Computed values

Q: What does r2SCAN+rVV10 give for Bi2OS2 (P4/nmm)?
A: The computed E_gap is 1.1 eV.
Experimentally, it has a band gap of 0.99 eV (tetragonal layered, CeOBiS2 type, powder, diffuse reflectance).

Q: What does HSE give for Ge₃Bi₂Te₆ (R3̄m, rhombohedral)?
A: The computed E_gap is 1.0 eV.
In the lab, it shows a band gap of 0.24 eV (0 K, intrinsic conductivity against temperature).

Task: estimate the rVV10 result for Hf₂WS₅Te (P3m1, trigonal) (remark: without LO-TO splitting).
Answer: highest optical phonon frequency at Γ 330 cm^-1

Q: What does r²SCAN give for CoIn₃ intermetallic (P4₂/mnm, tetragonal) (biaxially strained by -0.8% in the (100) plane)?
A: The computed E_gap is 0.0 eV.

Q: What does GGA-PBEsol give for Nb5Mo4Fe (P4/mmm)?
A: The average volume per atom is 16 A^3/atom.

Q: What does GGA-PBEsol give for AmI2 (P21/c) (remark: without LO-TO splitting)?
A: The highest optical phonon frequency at Γ is 116 cm^-1.

Task: estimate the CHGNet 0.3.0 (machine-learned potential) result for B11 TiAu (+1.6% uniaxial strain parallel to [001]) (remark: doubtful: it relaxed to a cell whose proportions differ from the given one's by over 8%).
Answer: average volume per atom 17 A^3/atom
In the lab, unstrained TiAu (Pm-3m) shows a volume of 17.23 Å³/atom (diffraction).

Task: estimate the rigid-ion Morse (force field) result for orthopyroxene MgGeO₃ (biaxially strained by -1.5% in the (001) plane).
Answer: average volume per atom 12 A^3/atom
Measurements on unstrained MgGeO3 (C2/c) find a volume of 10.88 Å³/atom (293 K, diffraction).

Task: estimate the GGA-PBEsol result for RbKSrCr₂O₈ (R3m, rhombohedral) (biaxially strained by +1.5% in the (0001) plane) (remark: doubtful).
Answer: direction-averaged hole mass m_h (harmonic mean) 2.882 m_0

Task: estimate the HSE result for ZrS₂O₈ (C2/m, monoclinic) (using the PtS₂O₈ cell parameters).
Answer: computed lowest direct bandgap 5.405 eV and optical transition energy (median) 12.88 eV

Q: What does GGA-PBEsol give for CsSbN2 (Fd-3m)?
A: The optical transition energy (median) is 4.675 eV, the isotropic shear modulus μ (Hill approximation) is 33.42 GPa, the E_Hill is 88.65 GPa, the elastic tensor component C11 is 103.1 GPa and the elastic tensor component C12 is 76.12 GPa.

Q: What does r²SCAN give for Nb₂Co₈NiGa intermetallic (P3m1, trigonal) (remark: doubtful: it includes the strain energy of another functional's geometry)?
A: The formation energy is 0.0 eV atom⁻¹.

Task: estimate the DFT-LDA result for Mg₂Sc₆O (magnesium scandium oxide) (Fm3̄m, cubic).
Answer: electronic density of states near the Fermi level (within about 0.2 eV) 1.071 states/eV per atom

Task: estimate the r²SCAN result for MgIn2GaSn2 (Ibam).
Answer: formation energy 0.0 eV atom⁻¹

Task: estimate the r2SCAN+D3(BJ) result for TiMo3Se5Te3 (Cm) (+2.25% biaxial strain in the (100) plane).
Answer: average volume per atom 23 A^3/atom

Task: estimate the PBEsol+U result for RbNiO₆I (P312, trigonal).
Answer: frequency of the lowest Γ-point optical mode (negative values denote imaginary frequencies) 69.57 cm^-1